Compound, Symmetry, System, Functional, Remark, Result, experiment
HgZnSeS, R3m, (11-20) surface, RPBE, -, energy of hydrogen adsorption with the revised Perdew–Burke–Ernzerhof (RPBE) functional 0.61 eV, -
monoclinic Ag2HgGeTe3S, Cm, H interstitial defect, a hydrogen-like model (on r2SCAN+rVV10's band mass), a hydrogen-like estimate, "ionization energy of the deepest defect level, measured from the nearer band edge 0.01 eV; donor level below the CBM 0.01 eV", -
Y2Mo4O15, P21/c, (100) surface, r2SCAN+U, -, H adsorption energy at an anion site -0.16 eV, -
monoclinic NaVO2F2, P21, -, r2SCAN+rVV10, -, hole polaron level above the VBM 2.07 eV; self-trapping energy of the hole polaron 0.85 eV, -
triclinic Ag7Cd4CrSi4S16, P1, -, r2SCANh, -, calculated density 4.41 g/cm^3; E_hull (compound itself excluded from the hull) 47 meV atom⁻¹, -
monoclinic Sc3Zr4N8, C2/m, -, r2SCANh, -, computed electronic band gap 0.00 eV, -
hexagonal Ca2HgN(10-10) surface, P63/mmc, -, r2SCAN, -, surface energy σ 0.56 J m⁻², -
orthorhombic Cs2Se2, Immm, -, r2SCAN+rVV10, -, magnetization M 0.00 Bohr magnetons per atom, -
TiTc, Pm-3m, -, r2SCAN, -, calculated density 8.20 g/cm^3; E_hull (compound itself excluded from the hull) -48 meV atom⁻¹; E_coh 6.00 eV per atom; D(E_F) 0.79 per eV per atom, -
tetragonal La4PbSb2(310) surface, I-42d, -, r2SCAN+rVV10, -, surface energy σ 0.99 J m⁻², -
hexagonal PdTl, P63/mmc, -, r2SCAN, -, modulus of rigidity (G) 21 GPa; modulus of elasticity in tension 59 GPa, -
cubic Sc2RuAu(311) surface, Fm-3m, -, r2SCAN+rVV10, -, WF 3.53 eV, -
orthorhombic SrPrScO4, P212121, -, r2SCAN, -, hole polaron level above the VBM 1.66 eV; self-trapping energy of the hole polaron 0.485 eV, -
tetragonal NaAg4F5, I4/m, -, HSE06, -, "computed smallest direct band-gap energy E_g,dir 1.80 eV", -
rhombohedral gallium(II) sulfide(0001) surface, R-3m, -, r2SCAN+rVV10, -, ionization potential 6.13 eV, GaS (P63/mmc): ionisation energy = 6.5 eV
HfZr3O8, P-1, (1-12) surface, r2SCAN, -, surface energy σ 1.38 J m⁻², -
monoclinic Ba15YZr4Ti12O48, Cm, -, r2SCAN, -, bulk modulus B_0 135 GPa, -
delta-TiH2, Fm-3m, -, r2SCAN, -, E_form -0.54 eV per atom, formation enthalpy = -0.483 eV per atom
orthorhombic TiSnO4(010) surface, Cmmm, -, r2SCAN+rVV10, the crystal distorts in a learned potential, semi-local DFT electron affinity (EA) 5.28 eV; VBM depth below vacuum (semi-local functional) 7.51 eV, -
La6Fe13Al, I4/mcm, -, r2SCAN, -, calculated density 6.60 g/cm^3; E_hull (compound itself excluded from the hull) 42 meV atom⁻¹; E_coh 4.40 eV per atom; D(E_F) 0.81 per eV per atom, -
tetradymite-type Sb2Te2Se, R-3m, -, G₀W₀@r2SCAN, -, computed difference between the direct and fundamental G0W0 band gaps without excitonic effects 0.00 eV, -
tetragonal HfTiAs(112) surface, I4/mmm, -, r2SCAN, -, WF 3.84 eV, -
stannite Cu2CdSnS4, I-42m, -, r2SCAN+rVV10, -, V/N 20.9 Å3/atom, -
tetragonal Hg2GeSe4, I-4, -, r2SCAN, -, E_form -0.29 eV per atom, -
orthorhombic CrMnB2, Amm2, -, r2SCAN, -, V/N 8.4 Å3/atom, -
TaV2W2Si10, C2, -, r2SCAN, -, bulk modulus B_0 208 GPa, -
monoclinic LaLu15Zr16O56, C2, -, r2SCAN, -, magnetization M 0.00 Bohr magnetons per atom, -
rhombohedral La3ScO6, R-3, C interstitial defect, "the study of a defect (r2SCAN, against HSE06's band edges)", -, "E_form (mid-gap Fermi level, growth conditions favoring the defect) 4.10 eV; midgap interstitial formation energy E_form relative to the elemental phase 4.10 eV", -
NaGaSi2O6 clinopyroxene, -, -, HSE06, -, V/N 10.5 Å3/atom, "volume = 10.43 Å³/atom (295 K, diffraction)"
rhombohedral Sc8C4N, R-3m, Ni interstitial defect, r2SCAN, -, net spin moment change of the simulation cell after inserting one nickel atom -3.79 Bohr magnetons, -
rhombohedral MnRh36Sn23, R3, non-spin-polarized, r2SCAN, -, E_form -0.29 eV per atom, -
orthorhombic Zr3BeP2(201) surface, Pnma, -, r2SCAN+rVV10, -, surface energy σ 2.23 J m⁻², -